First-principles data

rock-salt tin monotelluride, uniaxial strain ∥ [110]: +0.8%
functional: PET-MAD-S 1.6 (machine-learned potential)
atomic volume: 32.7 Å³ per atom
expt.: unstrained SnTe (Fm-3m): volume = 31.11 Å³/atom (diffraction)

Mg3Al3InSc2O12 (space group #8), +1% isotropic strain within the (001) plane
functional: GGA-PBEsol
atomic volume: 11.0 Å³ per atom

GeSc2Se2Te2 (space group #44)
functional: PBE0
calculated minimum direct band gap: 1.749 eV

NiPd2CoGe4 (space group #6), under an applied pressure of 6 GPa
functional: LDA
longest Co–X distance (X = first-shell neighbor): 2.878 angstrom
relative change in volume ΔV/V_0: -3.291 %

ordered Sn0.25Si0.75C (space group #156), +2.25% isotropic strain within the (0001) plane
functional: GLLB-SC
calculated electronic band gap: 2.37 eV

In2Sb2S3Te2Se, freestanding sheet, cell parameters taken from Bi2Sb2S3Te2Se
functional: GGA-PBE
remark: doubtful
ionization potential: 5.04 eV

TiMo3Co8 (space group P-4m2), +1% biaxial strain in the (001) plane
functional: PET-OMat-S (machine-learned potential)
total energy per atom referenced to zero strain: 2.719 meV/atom
average in-plane normal stress (+ tensile, − compressive): 3.552 GPa

SrPbRu2O6 (space group I-42m), +2% biaxial strain in the (110) plane
functional: GGA-PBEsol
atomic volume: 12.3 Å³ per atom

GeSiO4 (space group F-43m)
functional: GGA-PBEsol
atomic volume: 18.8 Å³ per atom

AlBN2 (space group #187), under an applied pressure of 2 GPa
functional: PBE+D3(BJ)
relative change in volume ΔV/V_0: -6.247 %

ZrHf2S2Se4, freestanding sheet, -1% in-plane biaxial strain
functional: GGA-PBE
ionization potential: 5.63 eV

NbVCN (space group #123), -2.4% isotropic strain within the (001) plane
functional: GGA-PBEsol
lattice parameter along the a axis: 2.934 angstrom
unit cell dimension c: 4.364 angstrom
mass density: 7.507 g/cm3
mean nearest-neighbour (NN) spacing: 2.075 angstrom
minimum first-shell distance around V: 2.075 angstrom
longest V–X distance (X = first-shell neighbor): 2.182 angstrom

Ga2PI (space group #160)
functional: rev-vdW-DF2
mass density: 4.376 g/cm3
mean nearest-neighbour (NN) spacing: 2.571 angstrom
lattice parameter along the a axis: 3.949 angstrom
unit cell dimension c: 25.07 angstrom
average distance from the I site to its 3 nearest neighbors: 2.897 angstrom

ZnHg2Te3 (space group #5)
functional: PBE0@PBE
calculated minimum direct band gap: 1.728 eV

SnZn2SiO6 (space group #146)
functional: PBEsol+U
atomic volume: 9.7 Å³ per atom

NiPt2CoSi2 (space group #160), under an applied pressure of 5 GPa
functional: GGA-PBEsol
atomic volume: 13.1 Å³ per atom

GaIn3TeSe3 (space group #8), uniaxial strain ∥ [001]: +2%
functional: LDA
remark: doubtful: the gap is so narrow that the bands may be crossed or inverted
calculated minimum direct band gap: 0.092 eV

Pt4Ru (space group #139)
functional: SevenNet-0 (machine-learned potential)
atomic volume: 15.4 Å³ per atom

zavaritskite (BiOF) (space group P4/nmm)
functional: r²SCAN
lattice parameter along the a axis: 3.746 angstrom
unit cell dimension c: 6.207 angstrom
mass density: 9.305 g/cm3
mean nearest-neighbour (NN) spacing: 2.435 angstrom
d_min(Bi–any atom): 2.277 angstrom
expt.: a = 3.75, c = 6.22 Å (PbFCl type), density = 9.1 g/cm³ (E0_1 type)

W8Ti2ZrHf (space group #156), +2.4% isotropic strain within the (0001) plane
functional: GGA-PBE
DOS near E_F (about ±0.4 eV): 0.591 states/eV per atom
total energy per atom referenced to zero strain: 22.64 meV/atom
average in-plane normal stress (+ tensile, − compressive): 8.096 GPa

Ga2In2P3Sb (space group #38)
functional: GGA-PBE
longest P–X distance (X = first-shell neighbor): 2.594 angstrom

HfLaNO2 (space group #24)
functional: r²SCAN
heat of formation: -3.21 eV atom⁻¹

Sn3GeSi2N8 (space group Pm), +2% biaxial strain in the (100) plane, other dimensions held
functional: HSE06@PBE
calculated electronic band gap: 2.04 eV

ferroelectric orthorhombic hafnium dioxide
functional: MACE-MPA-0 (machine-learned potential)
atomic volume: 11.2 Å³ per atom
expt.: HfO2 (P21/c): volume = 11.53 Å³/atom (diffraction)

Sb4OSe4Te (space group #8)
functional: SevenNet-0+D3(BJ) (machine-learned potential)
heat of formation: -0.34 eV atom⁻¹

zirconium disulphide, freestanding sheet, uniaxial ε = +1.5% along the shortest lattice translation
functional: PET-OMAD-S+D3(BJ) (machine-learned potential)
lowest ω_opt(Γ) (< 0 if imaginary): 154.8 cm⁻¹

KRbH2 (space group P4/mmm)
functional: r²SCAN
K_0: 16 GPa

FeRuLu2Si2 (space group #115)
functional: PET-OMat-S (machine-learned potential)
remark: without LO-TO splitting
highest Γ-point phonon frequency: 387 cm⁻¹

Hf (space group Fm-3m)
functional: AM05
atomic volume: 21.5 Å³ per atom
expt.: Hf (P63/mmc): volume = 22.38 Å³/atom (diffraction)

Mo2Ta2Ge3Si5 (space group #38), cell parameters taken from V2Mo2Ge3Si5
functional: GGA-PBE
DOS near E_F (about ±0.4 eV): 0.269 states/eV per atom

ordered GaP0.5Sb0.5 (space group #160), cell parameters taken from Ga2PAs
functional: GGA-PBE
mean nearest-neighbour (NN) spacing: 2.370 angstrom
average distance from the Sb site to its 4 nearest neighbors: 2.523 angstrom

α-cobalt metal (space group #194), -1% isotropic strain within the (0001) plane
functional: GGA-PBEsol
lattice strain Δd/d_0 of the (0001) planes: 0.561 %